DFT results

Calculations on CdZn4Se5 (space group R3m) (-2.25% biaxial strain in the (0001) plane) with PET-MAD-S 1.6 (machine-learned potential) (remark: without LO-TO splitting) yield a highest zone-center phonon of 246 cm⁻¹.
With HSE, we obtain for ZnAu (space group Pmma) (remark: doubtful) a formation energy of -0.25 eV per atom. Experimentally, ZnAu (Pm-3m) has a formation enthalpy of -46.1 kJ/mol, or -0.239 eV/atom (298 K).
With r2SCAN+D3(BJ), we obtain for Y4S3O4 (space group Amm2) a lowest optical phonon at the zone centre (negative if imaginary) of 93.34 cm⁻¹, a mean electronic relative permittivity of 5.539 and a long-wavelength refractive index (mean over directions) of 2.353.
With r²SCAN, we obtain for ZnFe₂MnN (space group P4/mmm) a formation energy of -0.17 eV per atom.
Calculations on AuInSb₂ (space group P3m1) (on the lattice of InGaSb2) with r2SCAN+D4 yield a density of states within about 0.2 eV of the Fermi level of 0.820 states/eV per atom and a mean Fermi velocity of 4.582 10⁵ m/s.
Calculations on PtBa₄ (space group P2/m) with GGA-PBEsol yield a bulk modulus of 12 GPa.
With r²SCAN, we obtain for Cu₅Au₃ (space group Cmmm) (at 3 GPa) a volume of 13.6 Å³ per atom.
Calculations on Mo₃Nb₂Ta (space group Cmmm) with GGA-PBEsol yield a volume of 16.3 Å³ per atom.
With HSE06+D3, we obtain for PbAl₂Br₆ (space group R3) (on the lattice of Ga2PbBr6) a mean distance to the nearest neighbour of 2.446 Å and a mean distance from the Al site to its 4 nearest neighbours of 2.395 Å.
Calculations on CrGeF6 (space group R-3) with PBEsol+DMFT yield a largest lasting moment of a d shell in the paramagnet of 3.877 μB and a largest instantaneous moment of a d shell of 3.908 μB.
With vdW-DF-cx, we obtain for Ag₆AsPS₈ (space group Pm) (-1.6% uniaxial strain along [100]) a calculated band gap of 0.78 eV.
With HSE, we obtain for BaAg₂GeCl₆ (space group R3) a calculated smallest direct gap of 4.321 eV.
With PET-MAD-S 1.6 (machine-learned potential), we obtain for PdNb₂ (space group Fmmm) (remark: without LO-TO splitting) a highest zone-center phonon of 219 cm⁻¹.
Calculations on ZrTiSe4 (space group P2/m) (+1.5% biaxial strain in the (100) plane) with HSE06+D3(BJ) (remark: doubtful) yield a calculated smallest direct gap of 0.360 eV.
Calculations on NaZn2GaO4 (space group I-42m) with GGA-PBEsol yield a bulk modulus of 114 GPa.
Calculations on Cu₂NiCa (space group R3m) with PBEsol+SOC yield a density of states within about 0.2 eV of the Fermi level of 0.457 states/eV per atom and a mean Fermi velocity of 5.526 10⁵ m/s.
Calculations on CrGaV2O8 (space group C2/m) with GGA-PBEsol yield a lowest optical phonon at the zone centre (negative if imaginary) of 162.3 cm⁻¹.
Calculations on AgScSSe (space group Cm) (-3% biaxial strain in the (010) plane) with WC yield a calculated band gap of 0.68 eV.
With GGA-PBEsol, we obtain for ZnBeSe₂ (space group P3m1) (-4.5% uniaxial strain along [0001], other dimensions held) a calculated band gap of 2.50 eV.
With GGA-PBEsol, we obtain for NaClF₂ (space group C2/m) a volume of 16.8 Å³ per atom.
With revTPSS, we obtain for Mg3Zn2O5 (space group R-3m) a hole mass (harmonic mean over directions) of 1.068 m_e.
Calculations on Ni₃MgS₄ (space group P4̄3m) (+4.5% shear strain between [001] and [110]) with PET-OMat-S (machine-learned potential) (remark: without LO-TO splitting) yield a highest zone-center phonon of 449 cm⁻¹.
Calculations on InGaAs2O8 (space group P-1) with MACE-MPA-0 (machine-learned potential) yield a volume of 10.6 Å³ per atom.
Calculations on antiperovskite Mg3NAs (space group Pm-3m) (at 5 GPa) with vdW-DF yield a volume of 15.0 Å³ per atom.
Calculations on TiHfBS (space group P6₃mc) with r2SCAN+SOC yield a density of states within about 0.2 eV of the Fermi level of 0.434 states/eV per atom.
Calculations on VWTa₂C₄ (space group Cmmm) with OFR2 (remark: doubtful: it includes the strain energy of another functional's geometry) yield a formation energy of -0.44 eV per atom.
Calculations on SrLaAg2Ga2 (space group P-3m1) with HISS+SOC yield a density of states within about 0.2 eV of the Fermi level of 0.605 states/eV per atom.
With HSE, we obtain for perovskite MgGeO₃ (space group Pnma) a calculated smallest direct gap of 4.993 eV. In experiments on MgGeO3 (Pbca), the optical gap is 5.68 eV (polycrystal, 295 K, diffuse reflectance).
Calculations on Zn₇MgGe₄ (space group P4̄3m) with GGA-PBEsol yield a density of states within about 0.4 eV of the Fermi level of 0.216 states/eV per atom, a shear modulus (Hill average) of 22.90 GPa, a Young's modulus (Hill average) of 61.81 GPa, a highest zone-centre vibration of the computed cell of 274.2 cm⁻¹, a Poisson's ratio (Hill average) of 0.350 and a longitudinal speed of sound in a polycrystal of 4.074 km/s.
Calculations on CdHg2Se2Te (space group Cmc21) with HSE yield a calculated band gap of 0.46 eV.
Calculations on CaLaIrZn (space group Amm2) with MS1 yield a formation energy of -0.43 eV per atom.
Calculations on Ni₂CaP₂ (space group I4/mmm) with r²SCAN yield a lowest optical phonon at the zone centre (negative if imaginary) of 133.1 cm⁻¹.